| crystal | space group | case | theory | remark | average volume per atom [Å³/atom] | observed |
|---|---|---|---|---|---|---|
| tetragonal yttrium niobate | - | at 5 GPa | PBEsol | - | 11.7 | YNbO4 (C2/c) at ambient pressure: volume = 12.22 Å³/atom (diffraction) |
| tetragonal MnFeNi | I4mm | under uniaxial strain of +0.75% in the [001] direction | PBE | not the ground state | 11.1 | - |
| orthorhombic ordered Hf0.25Ti0.75 | Imm2 | under uniaxial strain of -1.2% in the [100] direction | PBEsol | - | 17.9 | - |
| trigonal WMo2VS8 | P3m1 | under uniaxial strain of +2% in the [11-20] direction | PBE+D3(BJ) | - | 17.3 | - |
| trigonal AuPdSn2 | P-3m1 | - | PET-MAD-S 1.6 (machine-learned potential) | - | 21.4 | - |
| tetragonal BaCaHfTiO6 | I-4 | at 2.5 GPa | PET-OMAD-S+D3(BJ) (machine-learned potential) | - | 12.2 | - |
| orthorhombic Mg3PAs | Pmm2 | - | WC | - | 22.8 | - |
| cubic tungsten | Im-3m | - | LDA | - | 15.5 | volume = 15.85 Å³/atom (298 K, diffraction) |
| CrF2 | P42/mnm | - | PBE | not the ground state | 12.8 | CrF2 (P21/c): volume = 12.96 Å³/atom (diffraction) |
| trigonal Ta2NbC3 | P-3m1 | at 6 GPa | PET-MAD-S 1.6 (machine-learned potential) | - | 10.9 | - |
| CsCl-type MgAg | - | - | SevenNet-0 (machine-learned potential) | - | 18.6 | volume = 17.64 Å³/atom (diffraction) |
| trigonal TaSiCSn | P3m1 | at 20 GPa | WC | - | 14.8 | - |
| InGa6AlN8 | P-42m | -2.4% biaxial strain in the (001) plane | GFN1-xTB (tight binding) | - | 13.0 | - |
| stishovite (SiO2) | P42/mnm | at 5 GPa | r2SCAN | - | 7.7 | SiO2 (P42/mnm) at ambient pressure: volume = 7.77 Å³/atom (300 K, diffraction) |
| trigonal ordered InP0.5Sb0.5 | P3m1 | - | LDA | - | 29.1 | - |
| cubic Ge3As4 | I-43d | - | SevenNet-l3i5+D3(BJ) (machine-learned potential) | - | 21.8 | - |